{"formula": "Sc₇AlN₈", "sg": "No. 12", "xc": "MACE-MPA-0 (machine-learned potential)", "lowest zone-centre optic mode frequency (negative when imaginary) [cm-1]": 151.5}
{"formula": "Ti₂Ni₂GeSi", "sg": "No. 11", "case": "+0.5% biaxial strain in the (010) plane", "xc": "PBEsol", "remark": "doubtful: the average over energy may be far from the value at the Fermi level itself, and can even change the other way", "density of states N(E) averaged over approximately EF ± 0.4 eV [states/eV per atom]": 0.538}
{"formula": "Ge₃SSe₂", "sg": "No. 71", "xc": "PBEsol", "remark": "without LO-TO splitting", "top zone-centre optical mode [cm-1]": 188}
{"formula": "Hf₂ZrGeSi₂N₈", "sg": "No. 5", "case": "+1% uniaxial strain along [010]", "xc": "vdW-DF-cx", "remark": "doubtful: the differences between the cells may be largely numerical noise or rounding", "me* [m0]": 0.64}
{"formula": "hexagonal ZnTe", "sg": "No. 186", "xc": "r2SCAN", "calculated band gap [eV]": 1.8, "experimental value": "ZnTe (P63mc): band gap 2.3 eV (nanostructure, micro-photoluminescence of single nanowires at room temperature)"}
{"formula": "Ti₄VCN₄", "sg": "No. 71", "case": "-1.6% biaxial strain in the (001) plane", "xc": "r2SCAN", "cell parameter a [Å]": 2.942, "b [Å]": 4.148, "length of lattice vector c [Å]": 15.14, "calculated density [g cm⁻³]": 5.579, "average nearest-neighbour interatomic distance [Å]": 2.074, "shortest N–neighbor distance in the first coordination shell [Å]": 2.074}
{"formula": "PbSrFeBiO6", "sg": "F-43m", "xc": "PBEsol", "remark": "not the ground state", "volume per atom [Å^3/atom]": 13}
{"formula": "AuAgTe4", "sg": "P2/c", "xc": "r2SCAN", "formation energy [eV atom⁻¹]": -0.1}
{"formula": "MgZnO2", "sg": "Pmm2", "xc": "GW (G0W0 from PBEsol)", "calculated band gap [eV]": 3.2, "experimental value": "Mg0.5Zn0.5O (alloy): band gap 4.5 eV (film)"}
{"formula": "IrAl₂", "sg": "No. 123", "case": "+1% biaxial strain in the (001) plane", "xc": "MACE-MPA-0 (machine-learned potential)", "strain energy per atom [meV/atom]": 3.611, "average in-plane stress (tensile positive) [GPa]": 3.335}
{"formula": "CsCl-type LuIr", "xc": "r2SCAN", "cell parameter a [Å]": 3.342, "calculated density [g cm⁻³]": 16.33, "average nearest-neighbour interatomic distance [Å]": 2.895, "shortest Ir–neighbor distance in the first coordination shell [Å]": 2.895, "longest center-to-vertex distance in the Ir coordination polyhedron [Å]": 2.895, "experimental value": "a = 3.33 Å (CsCl type)"}
{"formula": "NiRu", "sg": "No. 123", "xc": "PBEsol", "density of states N(E) averaged over approximately EF ± 0.2 eV [states/eV per atom]": 1.358, "avg. Fermi velocity vF [10⁵ m/s]": 3.737}
{"formula": "Li₄YTaO₆", "sg": "No. 5", "case": "+0.8% uniaxial strain along [100]", "xc": "PBEsol", "strain energy per atom [meV/atom]": 0.120, "σ (uniaxial, tension positive) [GPa]": 0.754}
{"formula": "TaNb2WRu2", "sg": "P4mm", "case": "+0.75% biaxial strain in the (110) plane", "xc": "PBEsol", "density of states N(E) averaged over approximately EF ± 0.2 eV [states/eV per atom]": 0.841, "strain energy per atom [meV/atom]": 1.870, "average in-plane stress (tensile positive) [GPa]": 2.681}
{"formula": "TiSiC₂", "sg": "No. 156", "xc": "HSE06", "calculated band gap [eV]": 1.7}
{"formula": "beta-SiBr₄", "xc": "rev-vdW-DF2", "volume per atom [Å^3/atom]": 33, "experimental value": "volume 33.91 Å³/atom (147 K, diffraction)"}
{"formula": "Ga3AlP4", "sg": "R3m", "case": "at 6 GPa", "xc": "r²SCAN+rVV10", "hole eff. mass (directional harmonic avg.) [m0]": 0.298}
{"formula": "MnFeCo₃Ni₃", "sg": "No. 99", "xc": "MEAM (force field)", "volume per atom [Å^3/atom]": 11}
{"formula": "RbCo₉Au₅", "sg": "No. 194", "xc": "PBE", "net spin moment [μB per atom]": 1.1}
{"formula": "Mg₂PtO₄", "sg": "No. 74", "case": "-2.25% uniaxial strain along [001]", "xc": "LDA", "hole eff. mass (directional harmonic avg.) [m0]": 1.548, "strain energy per atom [meV/atom]": 1.733, "σ (uniaxial, tension positive) [GPa]": -2.037}
{"formula": "WZrS₂Se₂", "sg": "No. 156", "xc": "rev-vdW-DF2", "volume per atom [Å^3/atom]": 21}
{"formula": "TaNbO₅", "sg": "No. 11", "case": "-1.2% uniaxial strain along [010]", "xc": "PBEsol", "cell parameter a [Å]": 3.904, "b [Å]": 3.786, "length of lattice vector c [Å]": 13.04, "calculated density [g cm⁻³]": 6.097, "average nearest-neighbour interatomic distance [Å]": 1.883, "shortest Ta–neighbor distance in the first coordination shell [Å]": 1.870}
{"formula": "PtRhCo₂", "sg": "No. 166", "xc": "r2SCAN", "net spin moment [μB per atom]": 1.2}
{"formula": "calcite-type GaBO₃", "xc": "PET-OMat-S (machine-learned potential)", "stiffness matrix element C44 [GPa]": 66.69, "Poisson's ratio νH in the Hill approximation": 0.270, "vL (polycrystal) [km s⁻¹]": 7.997, "S-wave velocity of the polycrystalline material [km s⁻¹]": 4.489, "Debye temperature from elastic constants [K]": 716.8}